First-principles data

| compound | symmetry | case | theory | computed energy band gap [eV] | lab value |
|---|---|---|---|---|---|
| rhombohedral AsCO$_3$ | R$\bar{3}$m, no. 166 | - | DFT-LDA | 1.2 | - |
| trigonal Cd$_3$S$_2$Se$_4$Zn$_3$ | P3m1, no. 156 | uniaxial [1$\bar{1}$00] strain of +1.6% | M06-SX | 1.8 | - |
| orthorhombic Mo$_2$Nb | Cmcm, no. 63 | - | HISS | 0.0 | - |
| In2Ga3AlP2As4 | P1 | - | r²SCAN | 1.1 | - |
| CdSiN2 | I-42d | - | GW (G0W0@r2SCAN) | 3.2 | - |
| orthorhombic AgCo$_2$NbNi$_2$ | Imm2, no. 44 | - | r²SCAN | 0.0 | - |
| rhombohedral BCl$_2$O$_3$RbZn$_2$ | R32, no. 155 | at a pressure of 1.5 GPa | HSE | 5.7 | BCl2O3RbZn2 (R32) at ambient pressure: optical gap = 6.25 eV (UV absorption edge) |
| tetragonal AsBe$_2$PSr | I4mm, no. 107 | - | HSE | 1.3 | - |
| orthorhombic MoTa$_8$W$_3$ | Immm, no. 71 | - | rev-vdW-DF2 | 0.0 | - |
| Au2InAlS2Se2 | C2 | -3% biaxial strain in the (010) plane | HSE | 2.7 | - |
| tetragonal HgNa$_2$S$_4$Si | I$\bar{4}$2m, no. 121 | - | r2SCAN+D4 | 1.6 | - |
| Ti4SeS | P-6m2 | on the lattice of Hf4SeS | HSE | 0.0 | - |
| rhombohedral PtTe | R$\bar{3}$m, no. 166 | - | HISS | 0.0 | band gap = 0 eV (a metal, no gap) |
| trigonal C$_3$HfW$_2$ | P$\bar{3}$m1, no. 164 | with the lattice vectors of HfNb$_2$C$_3$ | HISS+SOC | 0.0 | - |
| monoclinic Al$_3$GaSe$_6$ | Cm, no. 8 | - | r2SCAN+SOC | 2.4 | - |
| In2Ga3AlAs6 | Pmm2 | - | GGA-PBEsol | 0.2 | - |